Computed values

According to r²SCAN+rVV10, K2InGaTe4 (I-42m) has a formation energy per atom of -0.9 eV per atom. According to DFT (r2SCAN), the (010) surface of Mn2Co3Ga (Cmmm) has an E_ads of H2O (r2SCAN) of -0.48 eV, an E_ads of NH3 (r2SCAN) of -0.78 eV and a r2SCAN adsorption energy difference (H2O minus NH3) of 0.30 eV. At the DFT (r2SCAN) level, a (100)-oriented tetragonal NbO2 surface (I4_1/a, no. 88) shows an E_surf of 1.2 J m⁻². At the hybrid DFT (HSE06) level, PtMo2O8 (P2/c) shows a formation energy per atom of -1.4 eV per atom. According to DFT (r2SCAN), orthorhombic AlMoTaW (Pmmm, no. 47) has a mean atomic volume of 16 Å^3/atom. At the hybrid DFT (HSE06) level, ZnPdF6 (R-3) shows a calculated electronic band gap of 3.9 eV. At the r²SCAN+U+rVV10 level, Co4(H2PO3)(H3PO2)(H2PO2)2Cl5·3H2O (P1) shows a formation energy per atom of -1.2 eV per atom. At the DFT (r2SCAN) level, FeIn31O48 (R-3) shows a G of 65 GPa and an elastic modulus (E) of 172 GPa. At the DFT (r2SCAN) level, CaAl4O7 (Cmcm) shows a calculated electronic band gap of 5.4 eV. According to the study of a defect (r²SCAN, against HSE06's band edges), interstitial H in Ag12Ge6OS12 (P1) has a defect formation energy for a midgap Fermi level, minimized over the allowed atomic chemical potentials of 1.34 eV. According to DFT (r2SCAN), monoclinic AgBi2Cl8Cu (P2/c, no. 13) has a net magnetic moment μ of 0.0 μB per atom. At the r²SCAN+rVV10 level, monoclinic Ag2I6Th (C2/m, no. 12) shows a formation energy per atom of -0.9 eV per atom. At the DFT (r2SCAN) level, a (211)-oriented tetragonal PdSiTe2 surface (I-42d, no. 122) shows an E_surf of 0.1 J m⁻². At the DFT (r2SCAN) level, a neutral missing O atom (VO) in rhombohedral CaGe3O9Th (R-3, no. 148) shows a total magnetic moment difference (cell with one vacancy minus perfect cell) of 0.00 μ_B. At the DFT (r2SCAN) level, LiZr3Au2N (Fd-3m) shows a G of 59 GPa and an elastic modulus (E) of 155 GPa. At the r²SCAN+rVV10 level, NiFeTh3N5 (C2/m) (remark: the magnetic order is undecided) shows a net magnetic moment μ of 0.3 μB per atom. According to DFT (r2SCAN), triclinic AlKLa8O40Ta8Ti3 (P-1, no. 2) has a bulk modulus B_0 of 42 GPa. At the DFT (r2SCAN) level, cubic Hf3NW3 (Fd-3m, no. 227) shows a net magnetic moment μ of 0.0 μB per atom. At the G₀W₀@r²SCAN level, TlAl3(BO3)4 (R32) shows a calculated fundamental band gap from G₀W₀ of 4.29 eV. According to DFT (r2SCAN), triclinic Cs2Mg2O12PtSb2Ti (P-1, no. 2) has a net magnetic moment μ of 0.0 μB per atom. According to DFT (r2SCAN), tetragonal Ni17Ta4Te4 (P4mm, no. 99) has an average surface energy γ_avg of the Wulff particle of 0.58 J m⁻², a fraction of the Wulff shape covered by the predominant {hkl} family of 77 %, an ECS flatness of 6.12, an elongation of the Wulff polyhedron of 1, an equilibrium crystal shape (ECS) sphericity Ψ of 0.56 and a formation energy of a 5-nanometer particle of -0.157 eV per atom. At the r²SCAN+U+rVV10 level, rhombohedral O7P2Ti (R3, no. 146) shows a formation energy per atom of -2.7 eV per atom. At the hybrid DFT (HSE06) level, La2YMgO5Cl (P21/c) shows a calculated direct band gap of 4.76 eV. At the DFT (r2SCAN) level, triclinic N4Sr4Ta (P-1, no. 2) shows a formation energy per atom of -1.1 eV per atom. According to DFT (r2SCAN), CdZn2F6 (Pnma) has a G of 32 GPa and an elastic modulus (E) of 87 GPa. At the DFT (r2SCAN) level, K2MgAuAs (P63/mmc) shows a formation energy per atom of -0.5 eV per atom. According to r²SCAN+rVV10, Pt15Hg2Pb4Bi8Te2 (R-3m) has a formation energy per atom of -0.2 eV per atom. According to DFT (r2SCAN), spinel N4Sn3 (Fd-3m, no. 227) has a calculated direct band gap of 0.92 eV. As measured, it has a band gap of 1.55 eV (γ, spinel). According to r²SCAN+rVV10, PbBeF4 (Pnma) has a mean atomic volume of 12 Å^3/atom. As measured, PbBeF4 (Pnma) has a volume of 12.91 Å³/atom (diffraction). At the rev-vdW-DF2 level, rhombohedral Bi13Cl8Se4Te12 (R-3m, no. 166) shows a net magnetic moment μ of 0.0 μB per atom. According to DFT (r2SCAN), orthorhombic GaGeNb (Cmcm, no. 63) has a calculated electronic band gap of 0.0 eV. According to a hydrogen-like model (on r²SCAN+rVV10's band mass), a Tc atom occupying a Hg lattice site (TcHg) in cubic Hg3MgSe4 (P-43m, no. 215) (remark: a hydrogen-like estimate) has a donor level below the CBM of 0.00 eV.